DFT results

DFT (r2SCAN) run on CsRb2ReO4 [#82], (001)-plane biaxial strain: +0.8% finished: strain along the (001) plane normal = -1.315 %
PET-OMat-S (machine-learned potential) run on A15 Mo3Ir finished: average volume per atom = 15.5 Å3/atom
rVV10 run on WZr2S3Se3 [#156] finished: formation energy = -1.08 eV per atom
PET-OMAD-S (machine-learned potential) run on In3AlNSb3 [#38], applied [010]–[001] shear of +4.5% finished: softest optical mode frequency at q = 0 (negative if unstable) = 21.78 cm⁻¹
DFT (PBEsol) run on Co3CuAl2 [#99], (001)-plane biaxial strain: +3% finished: a-axis lattice constant = 2.875 Å, lattice parameter c = 8.393 Å, mass density = 7.046 g/cc, mean nearest-neighbour (NN) spacing = 2.442 Å, shortest bond length from Cu to its first coordination sphere = 2.485 Å, longest Cu bond length in the first coordination shell = 2.875 Å
DFT (PBEsol) run on LaRhGe3 [#107] (remark: without LO-TO splitting) finished: highest Γ-point phonon frequency = 266 cm⁻¹; vs measured: highest zone-centre phonon = 267.1 cm⁻¹ (body-centred tetragonal, non-centrosymmetric, single crystal, 10 K, Raman scattering)
OFR2 run on Hf2N2S [#164], P = 8 GPa finished: average volume per atom = 13.4 Å3/atom
DFT (PBEsol) run on ordered Ba0.5Ca0.5Se [#194] finished: theoretical lowest direct bandgap = 2.332 eV
Stillinger-Weber (force field) run on Hg3SSe2 [Cc] finished: average volume per atom = 27.1 Å3/atom
GFN1-xTB (tight binding) run on SC16 GaAs, (111)-plane biaxial strain: +2.25% finished: average volume per atom = 22.7 Å3/atom; vs measured: unstrained GaAs (F-43m): volume = 22.59 Å³/atom (diffraction)
DFT (r2SCAN) run on Na2CuAsSe4 [#121] finished: mass density = 3.921 g/cc, mean nearest-neighbour (NN) spacing = 2.490 Å, a-axis lattice constant = 5.599 Å, lattice parameter c = 13.52 Å, mean bond length between the Se site and its 2 nearest neighbours = 2.403 Å
PET-OMAD-S+D3(BJ) (machine-learned potential) run on ZrSSe [#156] finished: formation energy = -1.51 eV per atom
DFT (r2SCAN) run on MoIr2Zn [#65] finished: a-axis lattice constant = 3.983 Å, unit-cell parameter b = 3.987 Å, lattice parameter c = 7.154 Å, mass density = 15.95 g/cc, mean nearest-neighbour (NN) spacing = 2.666 Å, mean nearest-neighbour (NN) distance of molybdenum for a coordination number of 12 = 2.739 Å
hybrid DFT (HSE06) run on Mn3Pt [P63/mmc], on the lattice of Mn3Pb finished: DOS near EF (about ±0.2 eV) = 0.415 states/eV per atom, spin polarization ratio near the Fermi energy = -45.05 %, largest atomic spin magnetic moment = 4.569 μB; vs measured: unstrained Mn3Pt (Pm-3m): ordered moment = 3 μB (for Mn, 77 K, neutron powder diffraction)
r2SCAN-L run on AgCuAl [#187] finished: average volume per atom = 14.8 Å3/atom
DFT (PBEsol) run on delafossite ScCuO2 [R-3m] finished: C33 = 392.2 GPa, C44 = 18.54 GPa, isotropic Poisson ratio (VRH) = 0.359
hybrid DFT (HSE06) run on CrMo3Ru2 [#166], (11-20)-plane biaxial strain: -1.2% finished: softest optical mode frequency at q = 0 (negative if unstable) = 68.93 cm⁻¹
hybrid DFT (HSE06) run on ZnS [#156] finished: theoretical lowest direct bandgap = 3.324 eV; vs measured: ZnS (zincblende, F-43m): band gap = 3.66 eV (300 K, direct)
r2SCAN+D3(BJ) run on YFI2 [P63/mmc], -1.5% biaxial strain in the (11-20) plane (remark: without LO-TO splitting) finished: highest Γ-point phonon frequency = 301 cm⁻¹
DFT (r2SCAN) run on RbKZnSn [#11], +3.6% (001) biaxial strain, out-of-plane dimension fixed finished: softest optical mode frequency at q = 0 (negative if unstable) = 37.75 cm⁻¹
PET-OMAD-S (machine-learned potential) run on CaIr2SiSn [#107] finished: average volume per atom = 18.7 Å3/atom
DFT (PBEsol) run on Na2AuCoO4 [#6] finished: average volume per atom = 14.0 Å3/atom
hybrid DFT (HSE06) run on cubic BP, applied [001]–[110] shear of +3% finished: theoretical lowest direct bandgap = 3.934 eV; vs measured: BP (F-43m): smallest direct gap = 4.25 eV (film, photo- and electroreflectance)
r2SCAN+D3(BJ) run on ordered Sn0.5Ge0.25Si0.25 [#25], (001)-plane biaxial strain: -0.75% finished: theoretical energy gap = 0.00 eV
DFT (r2SCAN) run on Sr2HgAs2 [#36] finished: electron effective mass = 0.10 mₑ
DFT-LDA run on LiBa2NS [#123] finished: softest optical mode frequency at q = 0 (negative if unstable) = -43.27 cm⁻¹
N12 run on Cu2ZnSiS4 [#7] finished: average volume per atom = 17.6 Å3/atom; vs measured: Cu2ZnSiS4 (Pmn21): volume = 18.26 Å³/atom (296 K, diffraction)
PET-OMat-S (machine-learned potential) run on Hf2ZrTi3Nb3Pd3 [#35] finished: B0 = 138 GPa
r2SCAN+D3(BJ) run on Ag2BiGaS4 [#82] (remark: doubtful) finished: electron effective mass = 0.72 mₑ
DFT (PBEsol) run on LaNbO4 [#88], +1.5% axial strain in the [001] direction finished: average volume per atom = 13.9 Å3/atom; vs measured: unstrained LaNbO4 (C2/c): volume = 13.85 Å³/atom (diffraction)
PBEsol+SOC run on La2GaSn [#38], in the unit cell of Sr2GaSn finished: DOS near EF (about ±0.2 eV) = 1.089 states/eV per atom, average band velocity magnitude at EF = 2.245 10⁵ m/s
hybrid DFT (HSE06) run on MnP-type NiSi [#62], (100)-plane biaxial strain: +1% (remark: doubtful) finished: DOS near EF (about ±0.2 eV) = 0.204 states/eV per atom